First-principles data

1. Hg1 Pb1 Se2 in P3m1, #156: WC hole mass (harmonic mean over directions) 0.587 m_e
2. ordered CdS0.4Se0.2Te0.4 in I4mm, #107: PET-MAD-S 1.6 (machine-learned potential) volume 25.6 Å³ per atom
3. chalcopyrite CuAlS2: vdW-DF3-opt1 calculated smallest direct gap 1.729 eV; vs expt.: band gap 3.5 eV (optical absorption and thermoreflectance)
4. Co1 Ge2 Pt2 Ti1 in P-6m2, #187: MACE-MPA-0 (machine-learned potential) formation energy -0.32 eV per atom
5. In1 V2 in Cmcm, #63: DFT-r2SCAN density of states within about 0.2 eV of the Fermi level 0.930 states/eV per atom
6. ordered Cd0.8Hg0.2S0.8Te0.2 in Cm, #8: DFT-r2SCAN volume 27.3 Å³ per atom
7. L12 UPb3: mBEEF density of states within about 0.4 eV of the Fermi level 1.865 states/eV per atom, largest spin moment on one atom 2.781 μB; vs expt.: ordered moment 1.7 μB (polycrystal, for U, 4.2 K, powder neutron diffraction)
8. Ti2Au4Cd3 in P-3m1: DFT-PBEsol elastic constant C33 201.9 GPa, elastic constant C44 29.14 GPa, Poisson's ratio (Hill average) 0.391, longitudinal speed of sound in a polycrystal 3.652 km/s, transverse speed of sound in a polycrystal 1.544 km/s, elastic Debye temperature 199.8 K
9. Cd6 Se1 Te5 in P3m1, #156: MACE-MPA-0 (machine-learned potential) volume 35.8 Å³ per atom
10. Sr4Sn3O10 in I4/mmm: r2SCAN+rVV10 hole mass (harmonic mean over directions) 1.262 m_e
11. ordered MgSe0.5S0.5 in P-4m2, #115, -3% strain along the [100] axis, no transverse cell relaxation: DFT-HSE06 electron effective mass 0.26 electron masses
12. Al5 Ge1 Ni6 in Cmmm, #65: DFT-HSE06 formation energy -0.64 eV per atom
13. PbHgSTe in I-4m2: DFT-r2SCAN calculated band gap 0.00 eV
14. Sc3Y2Ga2N7 in R3m, -1.2% biaxial strain in the (0001) plane: DFT-r2SCAN volume 11.5 Å³ per atom
15. Ca3Sc2O7 in I4/mmm: SCAN+rVV10 formation energy -3.04 eV per atom
16. Ga4AlPN6 in R3: DFT-PBEsol static dielectric constant 23.6
17. Ni5Co2SiGe3 in P3m1, +1.8% shear strain between [1-100] and [11-20]: DFT-r2SCAN calculated band gap 0.00 eV
18. Al1 As4 B4 N1 in R3m, #160, under 5 GPa: DFT-PBEsol calculated band gap 0.00 eV
19. As1 Ca1 in P-62m, #189: vdW-DF-C09 calculated band gap 0.00 eV
20. C8H9NOSe in P-1, #2, under 1.5 GPa: rVV10 calculated band gap 2.82 eV
21. Ag1 Al1 Mg1 Se3 in Cc, #9: DFT-HSE06 volume 25.3 Å³ per atom
22. Fe1 Lu1 Si1 in I4/mmm, #139: DFT-PBEsol bulk modulus 112 GPa
23. Au2 Ba1 Si1 in R3m, #160: DFT-r2SCAN formation energy -0.43 eV per atom
24. KCrTeO6 in P312, at 5 GPa: DFT-PBEsol calculated band gap 0.20 eV
25. Cl1 Cr1 Mo1 S4 in P4/nmm, #129: rVV10 bulk modulus 35 GPa
26. Mo1 Nb1 Ni2 Ti4 in P4/mmm, #123: SevenNet-l3i5 (machine-learned potential) formation energy -0.27 eV per atom
27. K4Cu2PSb in Amm2: DFT-PBEsol bulk modulus 22 GPa
28. Ba4 S8 Sb1 Y1 in Cmmm, #65: DFT-PBEsol volume 27.9 Å³ per atom
29. La4 P2 Sb1 Te1 in P2/m, #10: DFT-r2SCAN density of states within about 0.2 eV of the Fermi level 0.322 states/eV per atom, shear modulus (Hill average) 38.75 GPa, Young's modulus (Hill average) 97.29 GPa, Poisson's ratio (Hill average) 0.255, longitudinal speed of sound in a polycrystal 4.515 km/s, transverse speed of sound in a polycrystal 2.588 km/s
30. Cd5 La1 Sr4 in P4/mmm, #123: DFT-PBEsol calculated band gap 0.00 eV
31. C2 Cd1 Fe1 O6 in R-3, #148: DFT-r2SCAN calculated band gap 0.00 eV
32. Al1 Au1 S2 in P42/m, #84: HLE16 hole mass (harmonic mean over directions) 1.482 m_e